Ca2PBr (No. 187) was studied in LDA (remark: without LO-TO splitting), where its maximum zone-center phonon frequency (no LO-TO splitting) equals 249 cm^-1.
Within HSE06@PBE, aluminum nitride (+1.2% shear strain between [0001] and [11-20]) is found to have a computed band-gap energy of 5.61 eV. When unstrained AlN (adamantine, P63mc) is measured, the band gap is 6.2 eV (300 K).
Within PBEsol, BaSiO3 (Amm2) is found to have an effective mass of electrons of 0.43 m0.
cubic strontium titanate (No. 221) (at 2 GPa) was studied in LDA (remark: doubtful), where its harmonic average of the effective mass of holes over crystal directions equals 1.116 m0.
Within PBE+U, Eu2Ag2Cd (No. 127) is found to have a volume per atom of 28.9 A^3/atom.
Within HSE06@PBE, MgZnO2 (R3m) (+2% biaxial strain in the (0001) plane) is found to have a computed band-gap energy of 3.26 eV. When MgZnO2 (alloy, P63mc) is measured, the band gap is 4.5 eV (film).
Within PBEsol, Zn2SiMoO7 (No. 8) (on the lattice of Cd2SiMoO7) is found to have an effective mass of electrons of 2.78 m0.
Within PBE, GeSi2O6 (No. 21) (+1.5% biaxial strain in the (001) plane) is found to have a computed direct band gap of 4.652 eV.
Within PBE, chalcopyrite CuAlS2 (I-42d) (on the lattice of CuGaS2) is found to have a harmonic average of the effective mass of holes over crystal directions of 0.668 m0. Measurements on unstrained CuAlS2 (I-42d) find a hole mass of 1.1 m_e (single crystal, heavy holes, topmost valence band V1, from exciton translation mass 1.0-1.3, exciton reflectivity analysis).
Within GW (G0W0 from PBE), CsI (Fm-3m) (+1.5% biaxial strain in the (001) plane) is found to have a computed direct band gap of 5.919 eV. Experiment gives unstrained CsI (Pm-3m) a band gap of 6.37 eV.
PtNi3Ge2Si2 (No. 6) (+3.6% biaxial strain in the (100) plane) was studied in PBEsol, where its volume per atom equals 13.7 A^3/atom.
Within TPSS, SbBP2 (No. 160) (at 4.5 GPa) is found to have a density of states at the Fermi level of 0.241 states/eV per atom and an average electron speed at the Fermi level of 13.09 10⁵ m/s.
A freestanding sheet of SnSSe was studied in HSE06, where its computed band-gap energy equals 1.68 eV.
Within PBE+D3(BJ), AlNbP2I2 (P2/m) is found to have a DOS near E_F (about ±0.2 eV) of 0.469 states/eV per atom.
Within PBEsol, Zr2WSiO8 (No. 160) is found to have a heat of formation of -2.60 eV/atom.
V3GeS4O (No. 187) was studied in CHGNet 0.3.0 (machine-learned potential), where its single-crystal elastic constant C44 equals 47.28 GPa, its Poisson's ratio (Hill) equals 0.327, its aggregate compressional wave velocity V_P equals 5.741 km s⁻¹, its aggregate shear-wave velocity V_S equals 2.914 km s⁻¹ and its Θ_D (elastic) equals 374.6 K.